Crystal; Space group; System; Functional; Remark; Result; lab value
huntite-type ErFe3(BO3)4; R32; -; PBE; 4f moments left out; "maximum on-site magnetic moment 3.79 μB; magnetization 0.00 T; energy of the lowest non-ferromagnetic order relative to the ferromagnetic state -87 meV per magnetic atom"; -
monoclinic BaMn3O4; P21; -; r2SCAN+U; -; volumetric mass density 4.81 g cm⁻³; -
tetragonal HfFe2P2; I4/mmm; -; r2SCAN; -; volume per atom 12.4 Å³/atom; -
monoclinic Ba4HfTi3O12; Cm; -; r2SCANh; -; "calculated band gap in the presence of spin-orbit coupling 3.80 eV; volumetric mass density 6.60 g cm⁻³; decomposition energy (negative if stable) 2 meV per atom"; -
monoclinic Tl4(OCN)Cl3; Cm; -; r2SCAN; -; net spin moment 0.00 μB per atom; -
tetragonal La2ReO5; I4/m; -; HSE06; -; calculated smallest direct gap 2.15 eV; -
thiospinel CoRh2S4; Fd-3m; -; r2SCAN; -; "maximum on-site magnetic moment 2.11 μB; magnetization 0.00 T; energy of the lowest non-ferromagnetic order relative to the ferromagnetic state -101.4 meV per magnetic atom"; -
La2Hf4O11; Cm; gap: HSE06, wavelength: 589, thickness: 500; r2SCAN with independent particles and HSE06's gap; -; ion-clamped dielectric constant within the independent-particle approximation (IPA) 4.22; -
tetragonal NaMgBi; P4/nmm; -; r2SCAN+rVV10; -; "volumetric mass density 4.99 g cm⁻³; decomposition energy (negative if stable) -96 meV per atom; cohesive energy 2.35 eV atom⁻¹"; -
NbBO4; I41/a; -; DD-r2SCANH with spin-orbit coupling; -; calculated E_gap 4.29 eV; -
Rb2CrBrCl3; Aea2; -; r2SCAN+U+rVV10; the magnetic order is undecided; net spin moment 0.57 μB per atom; -
monoclinic Li16Mn6SeO23; Cm; -; r2SCAN+U; -; enthalpy of formation -2.06 eV atom⁻¹; -
Na2SiSe3; Ama2; -; r2SCAN; -; net spin moment 0.00 μB per atom; -
cubic Y3Al3Cr2O12; Ia-3d; -; r2SCAN+U; -; volume per atom 11.2 Å³/atom; -
triclinic LiSi2BO6; P1; -; PBEsol; -; enthalpy of formation -2.68 eV atom⁻¹; -
orthorhombic Al3BN4; Pmn21; -; r2SCAN; -; net spin moment 0.00 μB per atom; -
PbO; R3m; -; r2SCAN+rVV10; -; net spin moment 0.00 μB per atom; -
PbAu2F8; I422; -; HSE06; -; calculated E_gap 3.99 eV; -
Bi2NiMnO6; I4/m; -; PBE; -; calculated smallest direct gap 0.45 eV; -
tetragonal HgAl2CrCl8; P-4; -; r2SCAN+U; -; calculated smallest direct gap 1.52 eV; -
triclinic MgNiF5; P-1; -; r2SCAN+U; -; volume per atom 11.1 Å³/atom; -
orthorhombic CaB2O4; Ama2; -; PBE; -; volume per atom 10.4 Å³/atom; CaB2O4 (Pccn): volume 10.35 Å³/atom (diffraction)
CaGdReO6; C222; -; r2SCAN; -; net spin moment 0.00 μB per atom; -
cubic Cs2Au2Si; Fd-3m; -; PBE; -; enthalpy of formation -0.21 eV atom⁻¹; -